Calculated properties

formula & space group & system & theory & result & experiment \\
\hline
BaGa2Se4 & I4/m & - & PBEsol & theoretical smallest valence-to-conduction band gap at the same k-point 2.450 eV & - \\
intermetallic Ca3AgGa2 & #123 & - & GAM & ΔH_f -0.3 eV/atom & - \\
intermetallic ScPt7 & #225 & - & r2SCAN & electron-phonon interaction constant lambda 0.382; average distance an electron travels between collisions at 300 K 6.176 nm & - \\
Cu2MgTiS2Se2 & #42 & - & PET-OMat-S+D3(BJ) (machine-learned potential) & volume per atom 21 Å^3/atom & - \\
SrC2 (strontium carbide) & #12 & - & r2SCAN & lowest zone-centre optic mode frequency (negative when imaginary) 63.27 1/cm; mean clamped-ion dielectric constant 3.358; polarization-averaged long-wavelength refractive index 1.833 & - \\
intermetallic AgLa2 & #123 & - & HSE06 & theoretical E_g 0.0 eV & - \\
tetragonal BaTiO3 & P4mm & -1.6% biaxial strain in the (110) plane & SOGGA & volume per atom 12 Å^3/atom & unstrained BaTiO3 (P4mm): volume 12.86 Å³/atom (diffraction) \\
HfNb3C2N2 & P3m1 & - & PBEsol & Hill shear modulus 168.8 GPa; E_VRH 423.4 GPa; C11 497.6 GPa; C12 129.5 GPa; C13 185.0 GPa; C33 620.8 GPa & - \\
Sr2YLaIr & P4/mmm & - & PBEsol & ΔH_f 0.0 eV/atom & - \\
Sn3As2Se3S3 & #1 & - & r2SCAN & volume per atom 27 Å^3/atom & - \\
CaLa2Li3 & P4/mmm & - & PBEsol & C33 29.07 GPa; C44 19.37 GPa; VRH Poisson's ratio 0.255; polycrystalline longitudinal sound velocity 3.377 km s⁻¹; transverse elastic wave velocity in the polycrystal 1.936 km s⁻¹; Debye temperature from elastic constants 209.7 K & - \\
LaY2Tl3S3TeSe2 & Cm & - & PBEsol & ΔH_f -1.4 eV/atom & - \\
CoBiS (cobalt bismuth sulfide) & #31 & - & LDA & electronic density of states near the Fermi level (within about 0.2 eV) 0.423 states/eV per atom; Hill shear modulus 66.13 GPa; E_VRH 168.1 GPa; VRH Poisson's ratio 0.271; polycrystalline longitudinal sound velocity 4.697 km s⁻¹; transverse elastic wave velocity in the polycrystal 2.632 km s⁻¹ & - \\
MoSiGe & #153 & - & HSE06 & volume per atom 14 Å^3/atom & - \\
Fr2HfF6 & P-3m1 & - & PET-MAD-S 1.6 (machine-learned potential) & bulk modulus K 19 GPa & - \\
YPdAs & F-43m & - & r2SCAN & D_calc 7.014 g cm⁻³; average nearest-neighbor distance ⟨d_NN⟩ 2.749 Å; a-axis length 6.349 Å; average As-site bond length (4 nearest neighbors) 2.749 Å & - \\